With the learned potential PET-OMATPES, at its own relaxed structure and not DFT's, we obtain for K2CoI3F in C2/m, No. 12 a V_0 (MLIP-relaxed structure) of 37.98 Å³/atom, a formation energy ΔE_f with structures relaxed and evaluated by a machine-learned interatomic potential of -1.518 eV atom⁻¹ and an energy relative to competing phases from a machine-learning potential at its own optimized geometries of 45 meV per atom.

Calculations on BeCr2O7 in P42/m, No. 84 with r2SCAN+U yield a mass per unit volume of 1.50 g/cm^3 and a ΔE vs. competing phases of 55 meV per atom.

In experiments on Cu2ZnSnS4 (I-4), the volume is 20.02 Å³/atom (293 K, diffraction). Calculations on Cu2ZnSnS4 in I-4 with DFT-r2SCAN yield a volume of 19.8 Å³/atom.

Calculations on LuBrF2 in Cmcm with HSE06+D3 yield a formation energy per atom of -3.50 eV atom⁻¹.

With r2SCAN+U, we obtain for Co4O(PO4)2Cl in Cc, No. 9 a total magnetic moment per atom of 0.00 μB/atom.

Calculations on NaFe2VS4 in Cm, No. 8 (element: Fe) with r2SCAN+U+V (U and V by linear response) yield a r2SCAN+U+V max. site moment of 3.37 μB.

With DFT-r2SCAN, we obtain for EuTaN2 in Fd-3m, No. 227 a bulk modulus B_0 of 220 GPa.

Calculations on NiAl(BO3)2 in P-1 with r2SCAN+U yield an elastic shear modulus of 118 GPa and an elastic modulus (E) of 292 GPa.

Calculations on Na2NiFe2O5 in P2/m, No. 10 with r2SCAN+U (remark: the magnetic order is undecided) yield a total magnetic moment per atom of 0.50 μB/atom.

As measured, NaSbTe2 (alloy, Fm-3m) has a band gap of 0.47 eV. Calculations on NaSbTe2 in R-3m with r2SCAN+D3 yield a calculated band gap of 1.00 eV.

Calculations on K2NaCoF6 in Immm, No. 71 with r2SCAN+U yield a mass per unit volume of 3.25 g/cm^3.

Calculations on Ba3P14 in C2/m, No. 12 with r2SCAN+rVV10 yield a total magnetic moment per atom of 0.00 μB/atom.